Computed values

Q: What does DFT (r2SCAN) give for orthorhombic MoVSi4 (#65)?
A: The cell volume per atom is 13.0 Å³ per atom.

Q: What does PBE+D3(BJ) give for Ga8Te3Se3S2 (Pm)?
A: The cell volume per atom is 25.7 Å³ per atom.

Task: estimate the hybrid DFT (HSE06) result for a sheet of Bi2PCl2I.
Answer: E_vac − E_CBM 3.66 eV

Q: What does DFT (PBEsol) give for tetragonal NiNa5SO2 (#123) ((100) biaxial strain, ε = +2%)?
A: The calculated band-gap energy is 0.00 eV.

Q: What does PBE+D3(BJ) give for rhombohedral InBiSb2Te6 (#160) (pressure: 1 GPa)?
A: The change in cell volume is -2.377 %.

Q: What does DFT (PBEsol) give for wurtzite GaAs (#186)?
A: The mean nearest-neighbour distance is 2.461 Å, the lattice parameter a is 4.011 Å, the c-axis lattice parameter is 6.607 Å and the mean distance between the gallium site and the 4 closest atoms is 2.463 Å.
In experiments on it, a = 3.989, c = 6.564 Å (powder).

Q: What does DFT (PBEsol) give for rutile-type ZnF2 (+3% axial strain in the [001] direction)?
A: The electron effective mass is 0.42 m_0.

Task: estimate the PBE+U result for Eu3ReC7 (Cmcm).
Answer: lattice parameter a 3.840 Å, unit-cell edge length b 13.30 Å and c-axis lattice parameter 13.15 Å

Task: estimate the DFT (r2SCAN) result for tetragonal Zr2CaSr2O7 (#107) (remark: doubtful: it includes the strain energy of another functional's geometry).
Answer: formation enthalpy -3.48 eV/atom

Q: What does HSE06@PBE give for LiIO3 (P63) (+2% biaxial strain in the (0001) plane)?
A: The calculated band-gap energy is 5.20 eV.
As measured, unstrained LiIO3 (P63) has an optical gap of 4.0 eV (single crystal, approximate one-photon absorption edge).

Task: estimate the HSEsol result for rhombohedral InB3Sb4 (#160).
Answer: calculated band-gap energy 0.00 eV

Task: estimate the Stillinger-Weber (force field) result for rhombohedral ordered ZnS0.2Se0.8 (#160) ((0001) biaxial strain, ε = -0.5%).
Answer: E_strained − E_unstrained 0.418 meV per atom and mean in-plane stress σ∥ (positive = tensile) -0.609 GPa

Q: What does HSE03 give for trigonal ZnMg2O3 (#164) ((0001) biaxial strain, ε = +2%)?
A: The calculated minimum direct band gap is 4.583 eV.

Task: estimate the GFN1-xTB (tight binding) result for rhombohedral Ge5Si9 (#160) (-1.5% axial strain in the [0001] direction) (remark: doubtful: the gap is so narrow that the bands may be inverted).
Answer: electron effective mass 0.33 m_0

Task: estimate the DFT (LDA) result for GeSi5N8 (Pm) (+6.75% shear strain between [010] and [001]).
Answer: hole conductivity effective mass (directional harmonic mean) 1.018 m_0

Q: What does SCAN give for hexagonal MoTiN2 (#187) (same cell size and shape as ZrMoN2)?
A: The calculated band-gap energy is 0.00 eV.

Task: estimate the PBE+D3(BJ) result for trigonal ordered TiSe1.5Te0.5 (#156).
Answer: density of states at the Fermi level 0.484 states/eV per atom

Q: What does LAK give for trigonal ordered In0.75Sc0.25N (#156) (same cell size and shape as In3AlN4)?
A: The calculated minimum direct band gap is 1.263 eV.

Q: What does DFT (PBEsol) give for tetragonal WTiO5 (#107) (same cell size and shape as NbWO5)?
A: The calculated minimum direct band gap is 0.659 eV.

Q: What does DFT (PBE) give for monoclinic AlSbP2Cl2 (#10)?
A: The calculated band-gap energy is 0.00 eV.

Task: estimate the RPBE result for trigonal TiTaC (#156).
Answer: formation enthalpy -0.62 eV/atom

Task: estimate the DFT (PBE) result for TiNbO4 (I-4m2).
Answer: net spin moment 0.09 μB per atom

Task: estimate the DFT (PBE) result for RuCo (Pm-3m) (remark: doubtful: it includes the strain energy of another functional's geometry).
Answer: relative total energy (P3m1 phase taken as zero) 214.2 meV per atom

Q: What does DFT (PBEsol) give for tetragonal AlInCu2Se4 (#82) (-3% axial strain in the [100] direction)?
A: The cell volume per atom is 22.5 Å³ per atom.